At the GW (G0W0@r2SCAN) level, Co(SCN)2 (C2/m, monoclinic) shows a calculated lowest direct bandgap of 1.09 eV, a bandgap calculated with spin–orbit coupling (SOC) of 1.06 eV, a quasiparticle weight at the valence band maximum of 0.70 and a quasi-particle pole strength at the conduction band bottom of 0.67. As measured, it has a band gap of 3.2 eV (powder, diffuse reflectance).
According to HSE06, Al2GeTe (I-42d, tetragonal) has a calculated lowest direct bandgap of 1.61 eV, a bandgap calculated with spin–orbit coupling (SOC) of 1.45 eV and a calculated Eg^dir (with SOC) of 1.45 eV.
At the HSE06 level, CsPdPS4 (I4/mcm, tetragonal) shows a calculated lowest direct bandgap of 2.79 eV and a bandgap calculated with spin–orbit coupling (SOC) of 2.69 eV.
According to HSE06, NaC6O2Br4 (P21/c, monoclinic) has a calculated lowest direct bandgap of 1.33 eV.
According to HSE06, NaFe2Mo2O8(OH)·H2O (Cm, monoclinic) has a calculated lowest direct bandgap of 2.74 eV.
According to r2SCAN+rVV10, PS2F (Pnna, orthorhombic) has a calculated lowest direct bandgap of 2.32 eV.
According to HSE06, C6H21Cl3N2 (P21, monoclinic) has a calculated lowest direct bandgap of 7.05 eV and a bandgap calculated with spin–orbit coupling (SOC) of 6.99 eV.
At the HSE06 level, NaDySe2 (R-3m) (remark: 4f levels left out) shows a calculated lowest direct bandgap of 3.66 eV.